Calculated properties

HSE06 run on L12 Pt3Zr (Pm-3m), under biaxial strain of -1.5% in the (001) plane finished: V/N = 15.9 A^3/atom; vs experiment: unstrained Pt3Zr (Pm-3m): volume = 15.88 Å³/atom (diffraction)
GFN1-xTB (tight binding) run on Pb5Se6Sn (P-31m) finished: V/N = 25.5 A^3/atom